Simulation summary

We ran optPBE-vdW on Hf8NiCo3 in P4/mmm (+2.25% biaxial strain in the (001) plane) and found that its magnetic moment is 0.11 μB/atom.
We ran DFT-LDA on VBiCl6 in No. 148 (under uniaxial strain of +1% in the [0001] direction) and found that its magnetic moment is 0.25 μB/atom.
We ran DFT (PBEsol) on PtCo6Ge4 in No. 156 (under biaxial strain of -3% in the (0001) plane) and found that its magnetic moment is 0.31 μB/atom.
In the lab, unstrained GaMnGe (P4/nmm) shows a saturation moment per atom of 0.5533 μB (4.2 K, saturation magnetization). We ran WC on GaMnGe in No. 129 (under biaxial strain of +1.2% in the (001) plane) and found that its magnetic moment is 0.56 μB/atom.
When VZr2N3 in No. 71 is calculated with r2SCAN meta-GGA, the magnetic moment is 0.33 μB/atom.
When In2AuNi5 in No. 139 (at the lattice parameters of CoNi5In2) is calculated with optB88-vdW, the magnetic moment is 0.04 μB/atom.
We ran MVS on NiCoFeV in No. 47 (remark: doubtful) and found that its magnetic moment is 0.46 μB/atom.
When MoLa2MgO6 in No. 148 is calculated with LDA+U, the magnetic moment is 0.20 μB/atom.
When MgFe2MnN in No. 123 is calculated with WC, the magnetic moment is 0.78 μB/atom.
We ran r2SCAN+D3(BJ)+SOC on NiFeSe in No. 164 and found that its magnetic moment is 1.16 μB/atom.
We ran optB86b-vdW on chromium(II) bromide in No. 12 and found that its magnetic moment is 0.00 μB/atom.
We ran DFT (PBEsol) on Fe5PtPd3Ni in P4mm (-1.5% biaxial strain in the (100) plane, other dimensions held) and found that its magnetic moment is 1.60 μB/atom.